DFT results

[r²SCAN] cubic MnFeSb (No. 216): net magnetic moment μ = 0.67 μB per atom
[HSE06] triclinic Mo17O47 (No. 1): theoretical band-gap energy = 0.00 eV
[HSE06] AgAsO3 (C2/m): theoretical minimum direct band gap = 1.99 eV, theoretical band gap with SOC = 1.96 eV
[HSE06] tetragonal BaCu4TiO(PO4)4 (No. 90): size of the largest magnetic moment inside any copper atomic sphere = 0.77 μB [experimental value: ordered moment = 0.8 μB (for Cu, on each Cu site, at 1.5 K, by neutron diffraction, on a powder)]